Computed values

r²SCAN+rVV10 predicts that the tin bismuth phosphide Sn4Bi2P (R-3m, #166) has a calculated energy band gap of 0.0 eV.
r²SCAN predicts that Cr3CN (Cmcm, #63) has a calculated energy band gap of 0.0 eV.
LDA gives AuAg (Pmma) a calculated energy band gap of 0.0 eV.
HSE06 predicts that the (10-10) surface of Mg2Ga (P63/mmc) (10.8 Å film) has a calculated energy band gap of 0.0 eV.
HSE06 predicts that the indium aluminum gallium phosphide InAlGaP3 (Cm, #8) has a calculated energy band gap of 1.2 eV.
HSE06 predicts that a (11-20)-oriented surface of zirconium aluminum carbide Zr2AlC (R-3m, #166) (6.6 Å thick film) has a calculated energy band gap of 0.0 eV.
HSE06 gives a (100)-oriented surface of yttrium cobalt silicide YCo2Si2 (I4/mmm, #139) (11.5 Å thick film) a calculated energy band gap of 0.0 eV.
r²SCAN+D3(BJ) gives Hf2Sn3S9Se (Cm) a calculated energy band gap of 1.1 eV.
r²SCAN+SOC gives intermetallic Ag4Al3(100) (Immm, #71) (4.6 Å thick film) a calculated energy band gap of 0.0 eV.
HSE06@PBE predicts that Zn3S2Se(11-20) (P3m1, #156) (7.7 Å thick film) has a calculated energy band gap of 3.4 eV.
HSE06 predicts that intermetallic Cu6Zn5Al(010) (Cmmm, #65) (12.6 Å thick film) has a calculated energy band gap of 0.0 eV.
HSE06 predicts that Ta3TiC2Sn2(11-20) (P3m1, #156) (6.4 Å thick film) has a calculated energy band gap of 0.0 eV.
mBEEF predicts that the cesium sodium hydride CsNa2H3 (Immm, #71) has a calculated energy band gap of 3.7 eV.
HSE06 predicts that a (110)-oriented surface of lithium tantalum nitride Li2Ta3N5 (C2/m, #12) (7.7 Å thick film) has a calculated energy band gap of 0.4 eV.
LDA gives a (110)-oriented surface of lithium gold sulfide LiAuS2 (C2/m, #12) (12.6 Å thick film) a calculated energy band gap of 0.4 eV.
r²SCAN+rVV10 predicts that an atomically thin sheet of Ti2Te2P (R-3m, #166) (number of layers: 2) has a calculated energy band gap of 0.0 eV. Measurements on bulk Ti2Te2P (rhombohedral tetradymite type, R-3m) find a band gap of 0 eV (metallic, no gap).
LDA gives the gold zinc silver antimonide Au10ZnAgSb2 (I4/mmm, #139) a calculated energy band gap of 0.0 eV.
HSE06 predicts that AgBS2(001) (C2/c, #15) (9.2 Å thick film) has a calculated energy band gap of 3.3 eV.
HSE06 predicts that a (11-20) film of Au2InSn (about 8 Å thick (on the ordered crystal's own axes), with Bi for the outermost In) has a calculated energy band gap of 0.0 eV.
ωB97X gives HgAl4Sb4Te (Cm, #8) a calculated energy band gap of 5.7 eV.
HISS gives a (110)-oriented surface of tin zirconium selenide Sn2Zr3Se8 (C2/m, #12) (6.7 Å thick film) a calculated energy band gap of 1.7 eV.
HISS gives the (11-20) surface of Sr2AsCl (R-3m) (6.7 Å film) a calculated energy band gap of 1.1 eV.
HSE06 predicts that a (100)-oriented surface of zirconium manganese germanide ZrMnGe2 (P4/nmm, #129) (11.2 Å thick film) has a calculated energy band gap of 0.0 eV.
HSE03 gives intermetallic Nb2Co7 (C2/m, #12) a calculated energy band gap of 0.0 eV.